DFT results

Within HSE06 hybrid DFT, beta-copper gallium oxide (-1.5% isotropic strain within the (100) plane) is found to have a theoretical band-gap energy of 1.34 eV. Measurements on unstrained CuGaO2 (Pna21) find a band gap of 1.47 eV (powder, diffuse reflectance absorption edge).